DFT results

compound & symmetry & functional & result & measured \\
\hline
rhombohedral In$_{2}$O$_{3}$ & R3m, rhombohedral & TM & E$_{form}$ -1.64 eV atom⁻¹ & In2O3 (Ia-3): formation enthalpy = -925.8 kJ/mol (298 K, Kubaschewski thermochemical tables) \\
orthorhombic ordered BaCaZn$_{0.5}$Cd$_{0.5}$S$_{3}$ & Amm2, orthorhombic & r2SCAN & m$_{e}$* 0.49 mₑ & - \\